La3Au4Zn7 (C2/m) was studied in r2SCAN meta-GGA, where its volume equals 20.1 Å³/atom. Within r2SCAN meta-GGA, CuErPbSe₃ (Pnma) is found to have a volume of 23.9 Å³/atom. Within r2SCAN meta-GGA, AlGaPt₄Y₂ (P3̄m1) is found to have a volume of 18.6 Å³/atom. Within r2SCAN+U+rVV10, NpCuNaCl₆ (P3̄1c) is found to have a volume of 24.8 Å³/atom. LaFr₂F₆ (P6̄2m) was studied in r2SCAN meta-GGA, where its volume equals 20.7 Å³/atom. Within r2SCAN meta-GGA, GaCo₄Mn₂Ge (R3̄m) is found to have a volume of 11.4 Å³/atom. Within r2SCAN meta-GGA, Ni₅GeP (P4/mmm) is found to have a volume of 11.3 Å³/atom. Zn₃Zr₄Hf (P4/mmm) was studied in r2SCAN meta-GGA, where its volume equals 19.6 Å³/atom. Zn₃Pt₂Pd (P4/mmm) was studied in r2SCAN meta-GGA, where its volume equals 14.1 Å³/atom. In₂ZnPd₅ (Pbam) was studied in r2SCAN meta-GGA, where its volume equals 15.8 Å³/atom. AlZn₃La (I4mm) was studied in r2SCAN meta-GGA, where its volume equals 19.7 Å³/atom. AgSr₂Ge₃ (Fmmm) was studied in r2SCAN meta-GGA, where its volume equals 25.2 Å³/atom. Within r2SCAN+U, Ca3CoAl4O10 (Pca21) is found to have a volume of 12.8 Å³/atom. Within r2SCAN+rVV10, K3Ge2I7 (I4/mmm) is found to have a volume of 40.9 Å³/atom. Eu₃WO₉B (P6₃) was studied in r2SCAN meta-GGA, where its volume equals 12.3 Å³/atom. As measured, Eu3WO9B (P3) has a volume of 12.32 Å³/atom (diffraction). Nb₃Cs₄Si₄O₁₇ (C2/m) was studied in r2SCAN meta-GGA, where its volume equals 15.6 Å³/atom.